formula & symmetry & system & theory & remark & result & observed \\
\hline
AcMg & #221 & - & anisotropic Eliashberg theory in PBEsol, with spin-orbit coupling & - & Tc within anisotropic Migdal-Eliashberg theory (SOC included) 1.1 K & - \\
BeCdGe2P4 & #82 & temperature: 300, mass of: Be, mass: 112.4 & Boltzmann equation in the hybrid HSE06, with Be's mass set to 112.4 & - & direction-averaged lattice thermal conductivity κ_lat at 300 K from the HSE06 phonon BTE with one element's atomic mass altered 20.89 W/m-K; maximum directional κ_lat at T = 300 K from the phonon BTE with HSE06 force constants and an artificial mass for one element 21.35 W/m-K; smallest principal value of the HSE06 BTE lattice thermal conductivity tensor at 300 K with the mass of one element artificially altered 19.97 W/m-K; κ_L,max/κ_L,min at 300 K (HSE06 phonon BTE, mass of one element altered) 1.07; average κ_L without isotope scattering at 300 K (HSE06 BTE, one element's mass modified) 21.87 W/m-K; average fractional linewidth Γ/ω at T = 300 K from the HSE06 phonon BTE with a fictitious mass for one atomic species 0.47 % & - \\
double perovskite Ba2FeWO6 & #225 & - & r²SCAN & - & calculated energy band gap 0.00 eV & - \\
(100)-oriented Fe2CuGe2 surface & #62 & - & r²SCAN & - & surface energy 1.42 J/m^2 & - \\
Zr2FeCo3 & R-3m & - & r²SCAN & - & magnetic moment per atom 0.87 μB/atom & - \\
NaLa2OsO6 & P21/c & - & r²SCAN with the gap of HSE06, with independent particles & - & k_film(193 nm) 0.24; n (film, λ = 193 nm) 2.13 & - \\
In6S7 & P21/m & wavelength: 850, thickness: 600, diameter: 5, bias: 1.2, gap: HSE06, bands: hse06, electron mobility: 2300, hole mobility: 1200 & HSE06, with r²SCAN's spin-orbit correction & with an input set by hand & calculated energy gap of the photodiode's absorbing layer 0.69 eV & - \\
ScSbS3 & #62 & - & r²SCAN & - & ε_elec from r2SCAN 8.05 & - \\
NaSn2P2 & #166 & - & r²SCAN+rVV10 & - & elastic shear modulus 12 GPa; Young's modulus E 34 GPa & - \\
RuP4 & #14 & - & r²SCAN & - & mean atomic volume 15.8 Å³/atom & RuP4 (P-1): volume 15.44 Å³/atom (diffraction) \\
(0001)-oriented SrCd2P2 surface & #164 & - & r²SCAN & - & surface energy 0.54 J/m^2 & - \\
HgNb6Te8 & #147 & - & r²SCAN+rVV10 & - & elastic shear modulus 46 GPa; Young's modulus E 114 GPa & - \\
Y4C2Cl5 & #71 & - & r²SCAN & - & mean atomic volume 21.4 Å³/atom & - \\
Li3Zn2F7 & #36 & - & r²SCAN & - & formation energy from the elements -2.85 eV per atom & - \\
Tb2PtCu & #11 & - & phonons alone in r²SCAN, at 300 K & - & electron MFP at 300 K from r²SCAN 6.7 nm & - \\
CaAs2O6 & #162 & - & r²SCAN & - & incompressibility 133 GPa & - \\
Sc4Te5S & C2/m & - & Boltzmann equation in r²SCAN+rVV10 & - & Wigner coherence term as a fraction of the total lattice thermal conductivity at 300 K (r2SCAN, Boltzmann transport) 4.71 %; mode-averaged phonon linewidth normalized by frequency at 300 K in r2SCAN with van der Waals corrections 2.3 % & - \\
Cu2MgGeTe4 & #121 & temperature: 300 & Boltzmann equation in PET-MAD, on a structure that the potential relaxed and DFT didn't & - & coherence (tunnelling) conductivity normalised to total κ_L at 300 K (BTE, MLIP force constants) 0.90 %; relative contribution of four-phonon processes to the scattering of heat-carrying modes at 300 K, from the Boltzmann transport equation with a machine-learned potential 15.8 %; Λ_50 at 300 K (phonon BTE, MLIP) 142.4 nm; phonon thermal conductivity along a at 300 K from the BTE with MLIP force constants 8.12 W/m-K; BTE-calculated LTC along the b axis at 300 K using a machine-learning force field (MLFF) 8.12 W/m-K; c-axis phonon thermal conductivity κ_ph at T = 300 K (Boltzmann transport equation, MLFF) 7.40 W/m-K & - \\
BaYCuTe3 & Cmcm & - & HSE06 & - & phonon thermal conductivity along a at 300 K from the BTE with HSE06 force constants 2.09 W/m-K; BTE-calculated LTC along the b axis at 300 K using HSE06 0.77 W/m-K; lattice thermal cond. κ_latt ∥ c (T = 300 K, HSE06, Boltzmann eq.) 1.03 W/m-K; κ-weighted median phonon MFP (HSE06, BTE, 300 K) 12.2 nm; average isotopically pure lattice thermal conductivity at 300 K (BTE, HSE06) 1.30 W/m-K; four-phonon scattering fraction for heat-carrying phonons at 300 K (BTE, HSE06) 14.3 % & - \\
USi3 & #221 & - & r²SCAN & - & elastic shear modulus 97 GPa; Young's modulus E 230 GPa & - \\
PdTe5 & #10 & - & Eliashberg theory (on r²SCAN's linear response, with PBEsol's spin-orbit correction) & - & clean-limit coherence length (r2SCAN, with any SOC correction) 419 nm; λ × mean-squared phonon energy from r2SCAN (SOC correction included, if any) 62 meV²; logarithmic moment ω_log of the Eliashberg spectral function at the r2SCAN level, after any spin-orbit correction 8.1 meV & - \\
LiY3Te4 & #166 & - & r²SCAN+rVV10 & - & difference in reflectivity between polarization directions at a wavelength of 633 nm 3 points; mean imaginary relative permittivity ε″ due to interband transitions in the 800–2500 nm range 11.5; volume-normalized absorption cross-section of a small spherical particle in water, averaged over λ = 700–1350 nm 22.3 μm² per μm³; volume-normalized absorption cross-section of a small spherical particle in water, averaged over λ = 400–700 nm 7.6 μm² per μm³ & - \\
L21 Ni2HfSn & - & - & PBEsol & - & incompressibility 172 GPa & - \\
double perovskite Ca3WO6 & - & - & a calculation of effective masses (r²SCAN on HSE06's structure, without spin-orbit coupling) & - & energy separation between the CBM and the opposite-spin conduction band edge 0.00 eV; splitting between the lowest and next conduction bands at the conduction band minimum 0.19 eV; minimum splitting between the top two valence bands near the VBM 0.00 eV; hole effective mass in the lightest direction 3.19 m₀; highest hole effective mass in any crystal direction 12.46 m₀; abs(E_v↑ − E_v↓) 0.00 eV & - \\
Mn2In2Ge & #164 & - & r²SCAN & - & elastic shear modulus 25 GPa; Young's modulus E 67 GPa & - \\
SiAsN3 & #4 & - & HSE06 & - & lattice thermal conductivity (LTC) along the highest-LTC direction, HSE06-BTE, 300 K 71.59 W/m-K; HSE06 gain in phonon thermal conductivity at 300 K on removing isotope scattering 0.2 % & - \\
CsSrHg4 & #191 & - & anisotropic Eliashberg theory in r²SCAN & - & Tc within anisotropic Migdal-Eliashberg theory at the r2SCAN level 1.3 K & - \\
Li6TeO6 & #148 & - & r²SCAN & - & elastic shear modulus 45 GPa; Young's modulus E 104 GPa & - \\
BaPdGe2 & #59 & - & phonons alone in r²SCAN, at 300 K & - & r2SCAN electron mean free path at 300 K, including any spin-orbit correction 7.7 nm; resistivity due to electron-phonon scattering at 300 K 29.73 μΩ cm & - \\
(110)-oriented SrWN3 surface & #12 & - & r²SCAN & - & surface energy 0.97 J/m^2 & - \\
(110)-oriented Cr3Si-type Nb3Sb surface & - & - & r²SCAN & - & surface energy 2.07 J/m^2 & - \\
InAl2As3 & #9 & - & DD-RSH-CAM with spin-orbit coupling & - & calculated energy band gap 2.07 eV & - \\